With SevenNet-0 (machine-learned potential), we obtain for orthorhombic ordered Sr0.5Ca0.5SnO3 (Pmn21) (remark: without LO-TO splitting) a highest optical phonon frequency at Γ of 684 cm^-1.
Calculations on monoclinic Ti8C2N3 (C2/m) (at 3 GPa) with DFT-LDA yield an average DOS within approximately ±0.4 eV of the Fermi level of 0.517 states/eV per atom.
With DFT-LDA, we obtain for IrRhGe4 (P4/mmm) an average DOS within approximately ±0.2 eV of the Fermi level of 0.407 states/eV per atom.
With hybrid DFT (HSE06), we obtain for Cd2BiSbO6 (R-3) an energy at which optical absorption first reaches 10 per micrometre of 3.882 eV, an optical reflectance for 589 nm light of 13.28 %, a real part of the complex refractive index at 589 nm of 2.146, an optical extinction coefficient at a wavelength of 589 nm of 0.000, a real part of the complex refractive index at 193 nm of 2.170 and an optical extinction coefficient at a wavelength of 193 nm of 0.800.
With PET-OMat-S (machine-learned potential), we obtain for MgZn5S4Te2 (R3) a polycrystalline shear modulus in the Voigt-Reuss-Hill approximation of 24.16 GPa, an isotropic Young's modulus in the Voigt–Reuss–Hill (VRH) scheme of 63.19 GPa, an elastic stiffness constant C11 of 90.81 GPa, an elastic stiffness constant C12 of 41.56 GPa, an elastic stiffness constant C13 of 30.95 GPa and an elastic stiffness constant C33 of 104.4 GPa.
With RPA@r²SCAN, we obtain for Ta4Ni3 (P6/mmm) a ΔH_f of -0.19 eV atom⁻¹.
With PBEsol+DMFT, we obtain for V4SnC2Se (P-6m2) a maximum PM-phase persistent d-shell moment of 0.224 μB, a maximum instantaneous local moment of a d shell of 1.829 μB and a mass enhancement factor of 1.288.
With MS2, we obtain for orthorhombic Al2GaN3 (Imm2) an energy at which optical absorption first reaches 10 per micrometre of 4.708 eV, an optical reflectance for 589 nm light of 14.59 %, a real part of the complex refractive index at 589 nm of 2.236, an optical extinction coefficient at a wavelength of 589 nm of 0.000, a real part of the complex refractive index at 193 nm of 2.943 and an optical extinction coefficient at a wavelength of 193 nm of 0.825. In the lab, Al2GaN3 (alloy, P63mc) shows a refractive index of 2.211 (film, along c, prism coupling at 632.8 nm).
With DFT (PBEsol), we obtain for HgGa2S2Se2 (P1) a conduction-band effective mass of 0.14 m0.
With MS-PBEl, we obtain for tetragonal In4AuPd (P4/mmm) a ΔH_f of -0.38 eV atom⁻¹.
Calculations on monoclinic Ir2Fe (C2/m) (120° spiral magnetic order) with DFT-LDA yield a maximum spin magnetic moment on a single atom of 1.238 μB.
Calculations on tetragonal LaNaCs2Br2Cl4 (P4/mmm) (ordered P4/mmm structure with 33% unlike-atom pairs) with PET-OMAD-S+D3(BJ) (machine-learned potential) yield a volume of 34.8 A^3/atom.
Calculations on orthorhombic Ni6Fe5Ge (Immm) with DFT (r2SCAN) yield a volume of 11.3 A^3/atom.
Calculations on tetragonal RuMnGdGe2 (I-4m2) with mBEEF yield an average DOS within approximately ±0.2 eV of the Fermi level of 0.282 states/eV per atom, an electron spin polarization in an energy window around E_F of -33.58 % and a maximum spin magnetic moment on a single atom of 6.977 μB.
With PET-MAD-S 1.6+D3(BJ) (machine-learned potential), we obtain for rhombohedral Li8SF6 (R-3) a polycrystalline shear modulus in the Voigt-Reuss-Hill approximation of 22.86 GPa, an isotropic Young's modulus in the Voigt–Reuss–Hill (VRH) scheme of 59.64 GPa, an elastic stiffness constant C11 of 101.0 GPa, an elastic stiffness constant C12 of 45.77 GPa, an elastic stiffness constant C13 of 26.23 GPa and an elastic stiffness constant C33 of 71.92 GPa.
Calculations on hexagonal NiCsF3 (P63/mmc) (FM) with DFT (PBEsol) yield a ΔH_f of -2.14 eV atom⁻¹.